Computed values

Ni2TiSn (Fm-3m); vdW-DF2; magnetic moment: 0.00 Bohr magnetons per atom
rocksalt chromium nitride; GGA-PBEsol; volume: 8.4 Å³/atom [observed: volume = 8.92 Å³/atom (diffraction)]
Ba<sub>4</sub>O<sub>10</sub>Ru<sub>3</sub> (No. 64); LAK; volume: 15.4 Å³/atom
Ru<sub>3</sub>Sn<sub>7</sub> (No. 229); r²SCAN; volume: 20.7 Å³/atom [observed: volume = 20.46 Å³/atom (293 K, diffraction)]
zircon-type yttrium orthovanadate; PBE+D3; volume: 13.3 Å³/atom [observed: volume = 13.28 Å³/atom (diffraction)]
cubic CsPbCl3 (Pm-3m); vdW-DF-cx; bulk modulus K: 24 GPa [observed: bulk modulus = 20.5 GPa (cubic perovskite, 323 K, adiabatic, from single-crystal constants, pulse ultrasonic elastic constants)]
Zn2In2S5 (R3m); RPBE; formation energy: -0.56 eV/atom
NaCl-type strontium oxide; MS2; cell length a: 5.156 Å [observed: a = 5.14 Å (rock salt, 298 K)]
blue bronze K<sub>3</sub>Mo<sub>10</sub>O<sub>30</sub>; r2SCAN+D3; longitudinal sound speed: 5.00 km s⁻¹; shear wave velocity: 2.99 km s⁻¹; Debye temperature (Θ<sub>D</sub>): 377 K [observed: K0.30MoO3 (alloy, C2/m): Debye temperature = 320 K (calorimetric, low-temperature specific heat)]
Ga<sub>2</sub>Ru (No. 70); PBE+D3; volume: 14.0 Å³/atom
spinel manganese ferrite (No. 227); HSEsol; calculated E<sub>g</sub>: 1.46 eV [observed: MnFe2O4 (Fd-3m): band gap = 1.5 eV (nanostructure, 6 nm, diffuse reflectance)]
calcium magnesium orthosilicate olivine; HSE06+D3; G<sub>iso</sub>: 61.2 GPa; effective isotropic Young modulus Y: 156 GPa; ν (polycrystalline): 0.276; elastic constant C<sub>11</sub>: 163 GPa; elastic constant C<sub>12</sub>: 84.7 GPa; elastic constant C<sub>13</sub>: 65.2 GPa [observed: shear modulus = 55.2 GPa (monticellite (olivine), single crystal, 298 K, isotropic average)]
K<sub>3</sub>NaSe<sub>8</sub>Sn<sub>3</sub> (No. 125); HSEsol; formation energy: -0.87 eV/atom
AgCs<sub>2</sub>S<sub>4</sub>V (No. 70); optB88-vdW; formation energy: -1.11 eV/atom
IrSn<sub>2</sub> (No. 225); r²SCAN; formation energy: -0.30 eV/atom
Na<sub>3</sub>Li(SO<sub>4</sub>)<sub>2</sub>·6H<sub>2</sub>O (No. 161); r²SCAN; formation energy: -1.46 eV/atom
IrAs3 (Im-3); LAK; formation energy: -0.46 eV/atom
β-GaS (P63/mmc); HSEsol; volume: 22.1 Å³/atom [observed: volume = 21.57 Å³/atom (diffraction)]
ZrPt (Cmcm); HSE06+D3; volume: 18.1 Å³/atom [observed: ZrPt (Pm-3m): volume = 18.13 Å³/atom (diffraction)]
Ca2InNbO6 (P21/c); BLYP; static dielectric constant ε<sub>0</sub>: 37.5 [observed: Ca(In0.5Nb0.5)O3 (alloy, perovskite): static permittivity = 30 (ceramic, microwave frequency)]
NaO<sub>6</sub>ScSe<sub>2</sub> (No. 62); PBE+D3; cell length a: 12.697 Å; length of lattice vector b: 5.528 Å; unit cell dimension c: 8.191 Å [observed: a = 12.807, b = 5.465, c = 8.141 Å (298 K, diffraction, on the paper's own axes)]
Heusler AlHfPd<sub>2</sub> (No. 225); revTPSS; longitudinal sound speed: 4.41 km s⁻¹; shear wave velocity: 1.57 km s⁻¹; Debye temperature (Θ<sub>D</sub>): 210 K [observed: Debye temperature = 182 K (polycrystal, calorimetric, T³ term of the low-temperature heat capacity)]
tetragonal Br<sub>5</sub>CsPb<sub>2</sub> (No. 140); HSEsol; volume: 33.8 Å³/atom
hexagonal Laves phase Os<sub>2</sub>Sc; optB88-vdW; volume: 16.7 Å³/atom